Q: What does vdW-DF-C09 give for a neutral S monovacancy (VS) (next to 3 Mo) in hexagonal WMoS4 (P-6m2) (24-atom cell, from the pure elements) (remark: doubtful: it includes the strain energy of another functional's geometry)?
A: The E_form is 3.64 eV.

Task: estimate the r²SCAN result for a neutral N monovacancy (VN) in rhombohedral Zr3CN (R3c) (30-atom cell, from the pure elements).
Answer: E_form 3.83 eV

Task: estimate the PBE+D3(BJ) result for rhombohedral TaS2 (tantalum(IV) sulfide) (R-3m).
Answer: DOS near E_F (about ±0.2 eV) 0.474 states/eV per atom and average v_F 5.448 10⁵ m/s

Task: estimate the PBE+D3(BJ) result for a neutral Hf monovacancy (VHf) in trigonal HfTe2 (hafnium ditelluride) (P-3m1) (27-atom cell).
Answer: average outward displacement of the defect's nearest neighbors -0.013 angstrom and greatest distance moved by any host atom 0.030 angstrom

Task: estimate the HSE06@PBE result for a hexagonal germanium oxide(0001) slab (19.0 Å film).
Answer: calculated lowest direct bandgap 5.409 eV
Experiment gives bulk GeO2 (hexagonal, quartz type, P3121) a band gap of 6.6 eV.

Q: What does MACE-MPA-0 (machine-learned potential) give for monoclinic ZrTiO4 (zirconium titanate) (C2/m)?
A: The volume is 13.6 Å^3/atom.

Q: What does PBEsol give for a hexagonal VSnH(11-20) slab (P-6m2) (8.1 Å film)?
A: The WF is 4.16 eV.

Task: estimate the PBE+D3(BJ) result for an As-on-Se substitution (AsSe) (site 2 of 4) in trigonal MoSSe (P3m1) (1 in 12).
Answer: calculated energy of the lowest unoccupied state relative to the highest occupied state 0.000 eV

Q: What does PBEsol give for a tetragonal PtNiGeSi(110) slab (P4mm) (4.7 Å film)?
A: The WF is 4.88 eV.

Q: What does optB88-vdW give for tetragonal Hf2CN (P4/mmm)?
A: The DOS near E_F (about ±0.4 eV) is 0.226 states/eV per atom and the E_mix (ref. HfN and HfC, both Fm-3m) is -64.17 meV per atom.

Task: estimate the r2SCAN+rVV10 result for a neutral Al monovacancy (VAl) (site 1 of 3) in triclinic Na7Al3O8 (P-1) (36-atom cell).
Answer: net spin magnetization integrated over the cell 3 μ_B and largest local magnetic moment (spin contribution) 0.846 μ_B

Task: estimate the PBE result for a L12 PtAu3(111) slab (7.0 Å film).
Answer: E_surf 1.19 J/m²

Task: estimate the PBE result for rhombohedral LaY (R-3m).
Answer: DOS near E_F (about ±0.2 eV) 1.284 states/eV per atom

Task: estimate the r²SCAN result for a neutral N monovacancy (VN) (site 3 of 4) in alpha-germanium(IV) nitride (28-atom cell) (remark: doubtful).
Answer: net spin magnetization integrated over the cell 0.499 μ_B and largest local magnetic moment (spin contribution) 0.105 μ_B

Q: What does HSE06@PBE give for a ferroelectric orthorhombic hafnium dioxide(100) slab (5.3 Å film)?
A: The ionization energy is 8.51 eV.

Task: estimate the r²SCAN result for NaCl-type cesium hydride.
Answer: volume 32.5 Å^3/atom
When CsH (Fm-3m) is measured, the volume is 32.40 Å³/atom (diffraction).